crystal  space group  case  experiment  functional  volume [Å³/atom]
NH3OF4  P1  no spin  -  r²SCAN+rVV10  10.3
Cs2BrClF2  Cmcm  -  -  DFT (r2SCAN)  29.9
RbNb3Sn2Bi2  R-3m  -  -  DFT (r2SCAN)  27.9
NaSnN  P6_3mc  -  volume 17.44 Å³/atom (220 K, diffraction)  DFT (r2SCAN)  17.4
Mg2TiNiH6  P4/mmm  -  -  r²SCAN+rVV10  8.0
KNaCu5P3  R3m  -  -  r²SCAN+rVV10  17.0
YCo5  P6/mmm  -  volume 14.02 Å³/atom (diffraction)  DFT (r2SCAN)  13.8
SrNiO2  Fd-3m  -  SrNiO2 (Cmcm): volume 14.34 Å³/atom (diffraction)  r²SCAN+U  12.5